Crystal & Space group & System & Method & Calculated Eg (direct) [eV] & measured \\
\hline
(11-20) Ge5Si2C surface & #156 & 3.8 Å film & r2SCAN meta-GGA & 0.764 & - \\
(10-10) AlGa5N6 surface & #157 & 9.6 Å film & HSE06@PBE & 3.151 & - \\
(11-20) InGaP2 surface & #156 & 8.0 Å film & HSE06@PBE & 2.439 & bulk InGaP2 (alloy, F-43m): band gap 1.9 eV (295 K) \\
HfZrS4 & #10 & atomically thin sheet, 1 layer & PBE0+D3(BJ) & 2.628 & - \\
(11-20) SnSiGe2 surface & #160 & 8.4 Å film, hydrogen-capped & GGA-PBE & 1.160 & - \\
Pb2SeTe & R-3m & (11-20) surface, 4.5 Å film & GGA-PBE & 1.388 & bulk PbSe0.5Te0.5 (alloy, Fm-3m): band gap 0.3 eV (300 K, optical gap) \\
InGaN2 & #26 & - & GGA-PBE & 0.400 & In0.5Ga0.5N (alloy, wurtzite, P63mc): band gap 1.75 eV (film, 295 K, optical absorption) \\
(10-10) GaAl5N6 surface & #157 & 14.1 Å film & HSE06@PBE & 4.253 & - \\